KAuSe (Cmcm): theory against experiment

Volume. Calculations give 30.41 Å³/atom with PET-MAD-S 1.6 (machine-learned potential), 28.55 Å³/atom with r²SCAN+rVV10, 29.1 Å³/atom with optB86b-vdW, 31.35 Å³/atom with HSE12s, 29.99 Å³/atom with r²SCAN+SOC, 28.71 Å³/atom with OFR2, 29.16 Å³/atom with PBEsol, 30.01 Å³/atom with r²SCANh, 32.45 Å³/atom with PBE, 30.02 Å³/atom with r2SCAN, 26.86 Å³/atom with LDA, 32.42 Å³/atom with MACE-MPA-0 (machine-learned potential), 31.56 Å³/atom with HSE06 and 32.61 Å³/atom with BEEF-vdW. Experiment gives 29.27 Å³/atom (diffraction).